First-principles data

1. orthorhombic SnSi2O6 [C222, #21]: RPBE V/N 16.7 Å^3/atom
2. NbRu3O8 [Cmmm], -2% biaxial strain in the (100) plane: GFN1-xTB (tight binding) V/N 10.4 Å^3/atom
3. trigonal Bi6Te5Se [P3m1, #156], uniaxial strain ∥ [1-100]: +2%: LDA V/N 32.5 Å^3/atom
4. tetragonal ZrGa8 [I4/mmm, #139]: PBE V/N 18.3 Å^3/atom
5. tetragonal Cu3AuBr4 [I4/mmm, #139]: PET-OMat-S (machine-learned potential) V/N 20.9 Å^3/atom
6. PdTe2 [Pbca]: rev-vdW-DF2 V/N 24.5 Å^3/atom; vs experiment: PdTe2 (P-3m1): volume 23.90 Å³/atom (113 K, diffraction)
7. orthorhombic SnSi3C2Ge2 [Pmm2, #25], uniaxial strain ∥ [010]: -0.75%: PBEsol V/N 16.2 Å^3/atom
8. monoclinic In6GaAlN8 [Pm, #6], under 6 GPa pressure: GFN1-xTB (tight binding) V/N 15.1 Å^3/atom
9. rhombohedral GeSi4C5 [R3m, #160]: PBE V/N 10.8 Å^3/atom
10. hexagonal Mg2In2O5 [P63/mmc, #194], biaxially strained by -1% in the (11-20) plane: PET-MAD-S 1.6 (machine-learned potential) V/N 12.8 Å^3/atom
11. alpha-alane: PBE V/N 8.6 Å^3/atom; vs experiment: AlH3 (Pnnm): volume 9.52 Å³/atom (293 K, diffraction)
12. monoclinic Ti2SnO6 [C2, #5]: r²SCAN V/N 17.7 Å^3/atom
13. orthorhombic Na2HgGeO4 [Pmm2, #25]: PBE V/N 12.7 Å^3/atom
14. orthorhombic Ti3Zn [Pmm2, #25], biaxially strained by +1.5% in the (001) plane: PBE V/N 16.8 Å^3/atom
15. tetragonal Ge4SSe3 [P4/mmm, #123]: LDA V/N 20.6 Å^3/atom
16. ZrTi3O8 [P2/m], -3% biaxial strain in the (010) plane: GFN1-xTB (tight binding) V/N 9.5 Å^3/atom
17. orthorhombic PZT 50/50 (Pb2ZrTiO6) [Pmm2, #25], biaxially strained by -0.5% in the (001) plane: PBEsol V/N 13.6 Å^3/atom
18. tetragonal lithium indium oxide (LiInO2) [P41212, #92]: PBEsol V/N 13.5 Å^3/atom
19. orthorhombic Cs2PdBr3Cl [Amm2, #38]: SevenNet-l3i5 (machine-learned potential) V/N 43.3 Å^3/atom
20. rock salt silver chloride [Fm-3m, #225], under 2 GPa pressure: PET-OMat-S (machine-learned potential) V/N 21.1 Å^3/atom; vs experiment: AgCl (Fm-3m) at ambient pressure: volume 21.33 Å³/atom (diffraction)
21. SnGeBi2Te5 [P1], P1 order with 56% unlike pairs: PET-OMAD-S (machine-learned potential) V/N 32.3 Å^3/atom
22. YAl5N6 [P-3m1], at 8 GPa: PBEsol V/N 9.0 Å^3/atom
23. InGa2AlSb4 [Cm]: PET-OMat-S (machine-learned potential) V/N 31.7 Å^3/atom
24. cubic perovskite BaMoO3 [Pm-3m]: PBE V/N 13.4 Å^3/atom
25. rock salt niobium monocarbide [Fm-3m, #225]: PW91 V/N 11.5 Å^3/atom; vs experiment: volume 11.16 Å³/atom (diffraction)
26. cubic tin dioxide (SnO2) [Fd-3m, #227]: PBE V/N 29.5 Å^3/atom; vs experiment: SnO2 (P42/mnm): volume 11.92 Å³/atom (diffraction)
27. wurtzite aluminum arsenide [P63mc, #186], biaxially strained by +1% in the (0001) plane: PBE+D3(BJ) V/N 23.2 Å^3/atom; vs experiment: unstrained AlAs (F-43m): volume 22.67 Å³/atom (diffraction)
28. tetragonal PbTiO2S [P4/mmm, #123]: MACE-MPA-0+D3(BJ) (machine-learned potential) V/N 15.2 Å^3/atom
29. Mg2SmCr9 [P4/mbm]: PBE V/N 14.8 Å^3/atom
30. orthorhombic WMo3Te8 [Imm2, #44], biaxially strained by -2.4% in the (001) plane: rev-vdW-DF2 V/N 24.4 Å^3/atom
31. In7GaAs8 [Pm], -1.5% biaxial strain in the (001) plane: PBE V/N 28.6 Å^3/atom
32. L12 TiZn3 [Pm-3m]: PET-OMat-S (machine-learned potential) V/N 15.1 Å^3/atom; vs experiment: volume 15.20 Å³/atom (diffraction)